When MnFeAs (P-62m) is measured, the volume is 13.38 Å³/atom (diffraction). We ran r²SCAN on MnFeAs (space group P-62m, hexagonal) and found that its atomic volume is 14.2 Å3/atom. We ran r²SCAN on Na<sub>5</sub>Nb<sub>8</sub>O<sub>16</sub> (space group P-3m1, trigonal) and found that its calculated band gap is 0.00 eV. We ran r²SCAN+rVV10 on Sc<sub>4</sub>GeAs<sub>2</sub>Te<sub>4</sub> (space group P2/m, monoclinic) and found that its net magnetic moment μ is 0.00 μB per atom. When GaGe2Si15Te2 (space group Cmc21) is calculated with r²SCAN+D4, the formation enthalpy is -0.03 eV/atom. When Nb<sub>2</sub>AuC (space group P6<sub>3</sub>/mmc, hexagonal) is calculated with r²SCAN, the net magnetic moment μ is 0.00 μB per atom. We ran r²SCAN on Cs<sub>2</sub>SrTi<sub>2</sub>O<sub>6</sub> (space group I4/mmm, tetragonal) and found that its atomic volume is 16.7 Å3/atom. When the (1 1 1) facet of RhInSn (space group F-43m, cubic) is calculated with learned potential, on a structure that it relaxed and DFT didn't, the MLIP adsorption energy of CO at the MLIP-relaxed geometry, without DFT relaxation is -1.21 eV. We ran GGA-PBEsol on SrAl<sub>3</sub>Si (space group P4/nmm, tetragonal) and found that its shear modulus G is 23 GPa and its modulus of elasticity is 61 GPa. We ran r²SCAN on VFeCuB6 (space group P63/mmc) and found that its largest site-resolved magnetic moment is 2.83 μ_B, its spontaneous magnetization is 0.48 T, its absolute spin polarisation at the Fermi level is 24 % and its energy of the lowest non-ferromagnetic order relative to the ferromagnetic state is 7.6 meV per magnetic atom. We ran HSE06, as a correction to r²SCAN+rVV10 on the (0 0 1) facet of ScIn(NH<sub>2</sub>)S<sub>2</sub>Cl (space group P2<sub>1</sub>/m, monoclinic) and found that its HSE06 E<sub>vac</sub> − E<sub>VBM</sub> at the most stable surface is 6.83 eV and its electron affinity χ calculated with HSE06 is 4.28 eV. We ran r²SCAN on Fe<sub>7</sub>Rh<sub>2</sub>Ga (space group P4/mmm, tetragonal) and found that its net magnetic moment μ is 2.03 μB per atom. We ran r²SCAN on Ti5Ag4 (space group P4/nmm) and found that its compression modulus is 116 GPa.